Simulation summary

Within MACE-MPA-0 (machine-learned potential), cubic La₃Pd₃As₄ in I4̄3d, cubic is found to have a bulk elastic modulus of 69 GPa.
rhombohedral Li₇TaO₆ in R3, rhombohedral (-0.75% strain applied along the [11̄00] axis) was studied in HSE06@PBE, where its theoretical direct band gap equals 6.631 eV.
Ge3Si3N8 in Imm2 was studied in DFT-PBEsol, where its average volume per atom equals 9 Å3/atom.
rhombohedral CuNbO₃ in R3̄c, rhombohedral was studied in WC, where its average volume per atom equals 11 Å3/atom. In experiments on CuNbO3 (C2/m), the volume is 13.54 Å³/atom (diffraction).
Within DFT (LDA), rhombohedral ordered Sn₀.₂₅Si₀.₇₅O₂ in R3m, rhombohedral is found to have a theoretical direct band gap of 3.231 eV.
Within AM05, monoclinic ZrTi₅N₆ in C2/m, monoclinic is found to have a N(E) within ~0.4 eV of EF of 0.386 states/eV per atom.
Within DFT-PBEsol, B1 niobium(IV) carbide is found to have an average volume per atom of 11 Å3/atom. As measured, it has a volume of 11.16 Å³/atom (diffraction).
tetragonal ScP₂S₄I in P4/mmm, tetragonal (P = 6 GPa) was studied in DFT-PBEsol, where its average volume per atom equals 22 Å3/atom.
Within DFT-HSE06, monoclinic YLuSi₂O₇ in C2/c, monoclinic is found to have a theoretical band gap of 6.6 eV.
Within DFT-PBE, cubic cadmium(II) fluoride ((111) biaxial strain, ε = +1%) (remark: without LO-TO splitting) is found to have a top zone-centre optical mode of 284 cm-1. In experiments on unstrained CdF2 (Fm-3m), the highest zone-centre phonon is 315 cm⁻¹ (300 K, Raman scattering).
Within DFT-PBEsol, an isolated sheet of ordered MoSe₁.₇₅S₀.₂₅ (under an in-plane biaxial strain of -1%) (remark: doubtful) is found to have a VBM depth below vacuum of 5.3 eV.
rock-salt caesium fluoride was studied in DFT (LDA), where its average volume per atom equals 24 Å3/atom. When it is measured, the volume is 27.11 Å³/atom (diffraction).
InTe in C2/m was studied in PBE+D3(BJ), where its bulk elastic modulus equals 30 GPa. When InTe (I4/mcm) is measured, the bulk modulus is 28.7 GPa (high-pressure diffraction).
Zr3GeO8 in Amm2 was studied in DFT-PBEsol, where its theoretical band gap equals 2.6 eV.
monoclinic ordered IrNi₃Ge₀.₅Si₁.₅ in Pm, monoclinic was studied in PET-OMat-S (machine-learned potential), where its E_f equals -0.5 eV atom⁻¹.
rhombohedral HfMoCN in R3m, rhombohedral was studied in rev-vdW-DF2 (remark: doubtful: it includes the strain energy of another functional's geometry), where its E_f equals -0.9 eV atom⁻¹.
Within DFT-PBE, tetragonal ordered Cs₀.₅Li₀.₅PbCl₃ in P4/mmm, tetragonal (P = 3 GPa) is found to have a dilatation ΔV/V of -11.15 %.
Within DFT-PBEsol, As2GaN3 in P3m1 is found to have a frequency of the lowest Γ-point optical mode (negative values denote imaginary frequencies) of -25.62 cm-1.
rhombohedral GdO (gadolinium(II) oxide) in R3m, rhombohedral was studied in DFT-PBEsol, where its average volume per atom equals 19 Å3/atom.
Within MS2, tetragonal LiGaO₂ (lithium gallium oxide) in P4/mmm, tetragonal (remark: doubtful: it includes the strain energy of another functional's geometry) is found to have an E_f of -1.8 eV atom⁻¹.
alpha-PbO2-type SnO2 in Pbcn was studied in DFT-r2SCAN, where its ε(0) equals 12. Measurements on SnO2 (cassiterite, P42/mnm) find a static permittivity of 14 (natural mineral, dielectric-liquid separation method).
Within PET-OMAD-S (machine-learned potential), tetragonal ScInSe₃ in I4̄m2, tetragonal ((001) biaxial strain, ε = -1.5%) is found to have a total energy per atom referenced to zero strain of 4.320 meV per atom and a mean biaxial stress (tension positive) of -1.836 GPa.
Within DFT (LDA), monoclinic ordered W₀.₅Mo₀.₅Se₀.₇₅Te₁.₂₅ in Pm, monoclinic ((001) biaxial strain, ε = -1.5%) is found to have a N(E) within ~0.4 eV of EF of 0.300 states/eV per atom.
Within DFT-r2SCAN, rhombohedral Ag (elemental silver) in R3̄m, rhombohedral (P = 2 GPa) is found to have a N(E) within ~0.2 eV of EF of 0.268 states/eV per atom and an average Fermi velocity of 13.64 10⁵ m/s.
Within PBE+D3(BJ), MoSeTe in P-6m2 is found to have a stiffness matrix element C13 of 14.61 GPa, a stiffness matrix element C33 of 67.52 GPa and a stiffness matrix element C44 of 26.16 GPa.
Within DFT-PBEsol, Sn2GeSi in P-4m2 is found to have a stiffness matrix element C44 of 42.62 GPa, a Poisson's ratio (Voigt–Reuss–Hill average) of 0.248, an estimated Vickers hardness (empirical correlation) of 5.149 GPa, an aggregate compressional wave velocity VP of 4.485 km s⁻¹, a transverse sound velocity vt of the polycrystalline aggregate of 2.595 km s⁻¹ and a Debye temperature ΘD from the average sound velocity of 283.4 K.
β-Sn-type indium(III) antimonide ((001) biaxial strain, ε = -0.8%) was studied in DFT-PBEsol (remark: doubtful), where its total energy per atom referenced to zero strain equals 1.862 meV per atom.
orthorhombic SiTeO₄ in Cmmm, orthorhombic was studied in DFT-PBEsol (remark: doubtful: the gap is so narrow that the bands may be inverted), where its effective mass of electrons equals 0.96 mₑ.
Within DFT-PBE, rhombohedral Cr₃FeSi₄ in R3, rhombohedral is found to have a magnetic moment per atom of 0.3 μB per atom.
tetragonal LaPtAl₃ in I4mm, tetragonal was studied in DFT-PBE, where its stiffness matrix element C33 equals 151.3 GPa, its stiffness matrix element C44 equals 47.61 GPa, its Poisson's ratio (Voigt–Reuss–Hill average) equals 0.294, its aggregate compressional wave velocity VP equals 4.744 km s⁻¹, its transverse sound velocity vt of the polycrystalline aggregate equals 2.563 km s⁻¹ and its Debye temperature ΘD from the average sound velocity equals 310.6 K.
Within DFT-PBEsol, orthorhombic AlTaO₄ (aluminium tantalate) in Cmc2₁, orthorhombic (+1.5% (001) biaxial strain, out-of-plane dimension fixed) (remark: doubtful) is found to have a hole effective mass mh* harmonically averaged over directions of 1.210 mₑ.
CuAu-ordered In₀.₅Ga₀.₅Sb was studied in PET-MAD-S 1.6+D3(BJ) (machine-learned potential), where its polycrystalline shear modulus in the Voigt-Reuss-Hill approximation equals 23.87 GPa, its isotropic Young's modulus in the Voigt–Reuss–Hill (VRH) scheme equals 61.07 GPa, its stiffness matrix element C11 equals 81.84 GPa, its stiffness matrix element C12 equals 19.81 GPa, its stiffness matrix element C13 equals 35.92 GPa and its stiffness matrix element C33 equals 67.75 GPa.